First-principles data

[LDA] rhombohedral Sb in R-3m, +2% biaxial strain in the (0001) plane (remark: without LO-TO splitting): top zone-centre optical mode = 139 cm⁻¹ [measured: unstrained Sb (R-3m): highest zone-centre phonon = 155.8 cm⁻¹ (single crystal, 7 K, femtosecond pump-probe reflectivity)]
[r2SCAN+D3(BJ)-ATM] AgLaOSe in P3m1: cell volume per atom = 23.4 Å³ per atom
[r²SCAN] zirconium tungsten oxide ZrWO5 in Pm: density = 6.152 g/cm3, ⟨dNN⟩ = 1.897 Å, unit-cell parameter a = 3.884 Å, unit cell dimension b = 3.794 Å, lattice parameter c = 6.553 Å, ∠(a, c) of the conventional cell = 96.98 degrees
[GFN1-xTB (tight binding)] Sn2Si3Ge5 in Imm2, +2% biaxial strain in the (001) plane: cell volume per atom = 25.3 Å³ per atom
[GGA-PBE] Ni3Al in Fm-3m, on the lattice of Ni3Sn (remark: doubtful): density of states within about 0.2 eV of the Fermi energy = 0.927 states/eV per atom
[r²SCAN] CaMnAsBi in I4/mmm, (001)-plane biaxial strain: +4.5%: maximum atom-resolved spin moment = 3.985 Bohr magnetons
[PET-OMat-S (machine-learned potential)] Cu-Ni compound CuNi in P4/nmm: cell volume per atom = 11.2 Å³ per atom
[GGA-PBE] bismuth aluminum oxide BiAlO3 in R-3c: calculated band-gap energy = 2.52 eV
[r2SCAN+D3(BJ)] MgCdCl4, sheet, +0.75% biaxial strain in its plane: calculated band-gap energy = 5.06 eV
[PBE0] scandium aluminum nitride ScAl2N3 in P3m1: calculated minimum direct band gap = 5.047 eV
[GGA-PBE] SiGe in Pmna, shear strain of +4.5% between the [100] and [010] directions (remark: without LO-TO splitting): top zone-centre optical mode = 477 cm⁻¹ [measured: Si0.5Ge0.5 (diamond-type random alloy, Fd-3m): highest zone-centre phonon = 490 cm⁻¹ (film, 300 K, Raman scattering)]
[SevenNet-l3i5 (machine-learned potential)] tantalum molybdenum nitride TaMoN2 in P-3m1: heat of formation = -0.54 eV per atom
[PBE+D3(BJ)] As2Se3 in C2/m, under uniaxial strain of +1% in the [001] direction: cell volume per atom = 23.0 Å³ per atom [measured: unstrained As2Se3 (C2/m): volume = 23.13 Å³/atom (diffraction)]
[r²SCAN] TaNbO5 in Pm, at 6 GPa: calculated minimum direct band gap = 3.210 eV
[r²SCAN] ZrGeSi2O8 in Cmm2: electron effective mass = 0.54 m_0
[GGA-PBEsol] GeS in R3m, -4.5% equibiaxial strain in (0001), other strain components zero: elastic strain energy = 43.42 meV atom⁻¹, average in-plane stress (tensile positive) = -8.258 GPa
[PET-OMat-S (machine-learned potential)] Ge3Si3N8 in R3 (remark: without LO-TO splitting): top zone-centre optical mode = 880 cm⁻¹
[GGA-PBEsol] WMo2N3 in P63/mmc, at 5 GPa: density of states within about 0.4 eV of the Fermi energy = 0.444 states/eV per atom
[SevenNet-0 (machine-learned potential)] calcium zinc iron oxide CaZnFe4O8 in R3m, under uniaxial strain of -1.5% in the [1-100] direction: elastic strain energy = 1.280 meV atom⁻¹, σ (uniaxial, tension positive) = -2.299 GPa
[PET-OMat-S (machine-learned potential)] lead zirconium titanium oxide Pb3ZrTi2O9 in Pmm2, (001)-plane biaxial strain: +1.6%: cell volume per atom = 14.1 Å³ per atom
[r²SCAN] titanium platinum palladium germanide Ti3PtPd2Ge3 in Amm2: calculated band-gap energy = 0.00 eV
[WC] lanthanum yttrium oxide LaYO3 in P3m1: electron effective mass = 0.98 m_0
[HSE] lead tin carbide PbSnC2 in P3m1: calculated band-gap energy = 0.46 eV
[PBE+U] erbium manganese nickel oxide ErMn3Ni4O12 in Im-3: heat of formation = -1.72 eV per atom
[PET-OMAD-S+D3(BJ) (machine-learned potential)] barium bismuth tantalum oxide Ba2BiTaO6 in R-3, (10-10)-plane biaxial strain: +2.4% (remark: doubtful: the cells may differ in a second way, such as a distortion that only some of them made, so their differences needn't come from the stated change): elastic strain energy = 5.190 meV atom⁻¹, average in-plane stress (tensile positive) = 3.519 GPa
[GGA-PBEsol] Ba10N5ClBr4 in R-3m, under uniaxial strain of +1.5% in the [11-20] direction: calculated minimum direct band gap = 0.908 eV
[PET-OMat-S (machine-learned potential)] Hf2ZrVO8 in Cmmm (remark: without LO-TO splitting): top zone-centre optical mode = 768 cm⁻¹
[r²SCAN] Zn2Ge2N3Cl3 in R3: cell volume per atom = 14.7 Å³ per atom
[LDA] ScGeGaTe4, free-standing 2D crystal, using the ScGeSbTe4 cell parameters (remark: doubtful): work function φ = 5.55 eV
[GGA-PBEsol] indium gallium phosphide In3GaP4 in P-43m: unit-cell parameter a = 5.766 Å, density = 4.660 g/cm3, ⟨dNN⟩ = 2.443 Å
[r2SCAN+rVV10] Sb4S3Se3 in P2/m: cell volume per atom = 26.2 Å³ per atom
[GGA-PBE] lead tin titanium oxide PbSnTi2O6 in P4/mmm, using the PbSnZr2O6 cell parameters (remark: doubtful): mh* (harmonic average over directions) = 0.495 m_0